Calculated properties

crystal & symmetry & functional & result & observed \\
\hline
chalcopyrite zinc tin antimonide & - & PBE+D3 & cell length a 6.290 angstrom; lattice parameter c 12.648 angstrom & a = 6.273, c = 12.546 Å (chalcopyrite, 298 K) \\
perovskite BaZrS3 & Pnma & PBE & cell length a 7.166 angstrom; unit-cell edge length b 10.036 angstrom; lattice parameter c 7.034 angstrom & a = 7.06, b = 9.981, c = 7.025 Å (on the paper's own axes) \\
ytterbium orthovanadate & I4₁/amd & vdW-DF2 & cell length a 7.217 angstrom; lattice parameter c 6.412 angstrom & a = 7.043, c = 6.247 Å \\
PrH2 & Fm-3m & BEEF-vdW & cell length a 5.575 angstrom & a = 5.517 Å (fcc) \\
hexagonal phosphorus pentoxide & - & rev-vdW-DF2 & cell length a 10.113 angstrom; lattice parameter c 13.562 angstrom & a = 10.31, c = 13.3 Å (metastable rhombohedral, hexagonal axes) \\
sulvanite Cu₃S₄V & - & revPBE+D3 & cell length a 5.249 angstrom & a = 5.391 Å (sulvanite, X-ray diffraction) \\
orthorhombic copper monotelluride & - & vdW-DF-cx & cell length a 3.176 angstrom; unit-cell edge length b 3.974 angstrom; lattice parameter c 6.954 angstrom & a = 3.155, b = 4.092, c = 6.956 Å (diffraction, on the paper's own axes) \\
Heusler Cu₂InMn & - & r2SCAN+rVV10 & cell length a 6.141 angstrom & a = 6.206 Å (L21, 298 K) \\
perovskite barium stannate & - & optB88-vdW & cell length a 4.159 angstrom & a = 4.116 Å (cubic perovskite) \\
HfAg & P4/nmm & r²SCAN & cell length a 3.422 angstrom; lattice parameter c 6.587 angstrom & - \\
hexagonal lanthanum oxide & P3̄m1 & vdW-DF-cx & cell length a 3.916 angstrom; lattice parameter c 6.034 angstrom & a = 3.94 Å (hP5) \\
EuP₂Zn₂ & P3̄m1 & HSEsol & cell length a 4.043 angstrom; lattice parameter c 6.913 angstrom & a = 4.085, c = 7.002 Å (trigonal anti-La2O3 (CaAl2Si2) type, single crystal, 213 K, single-crystal X-ray diffraction) \\
NaSb & P2₁/c & r2SCAN+D3 & cell length a 6.694 angstrom; unit-cell edge length b 6.275 angstrom; lattice parameter c 12.304 angstrom; angle between the a and c axes 117.04 ° & a = 6.8, b = 6.34, c = 12.48 Å (experimental cell quoted from Crystal Structures 1, on the paper's own axes) \\
B₆LaNi₁₂ & Cmc2₁ & r2SCANh & cell length a 9.507 angstrom; unit-cell edge length b 7.329 angstrom; lattice parameter c 10.973 angstrom & a = 9.598, b = 7.414, c = 11.075 Å (diffraction, on the paper's own axes) \\
iron disilicide & Cmce & LAK & cell length a 9.836 angstrom; unit-cell edge length b 7.733 angstrom; lattice parameter c 7.804 angstrom & a = 9.863, b = 7.791, c = 7.833 Å (diffraction, on the paper's own axes) \\
CsOH & Cmc21 & HSE06 & cell length a 4.406 angstrom; unit-cell edge length b 11.723 angstrom; lattice parameter c 4.496 angstrom & - \\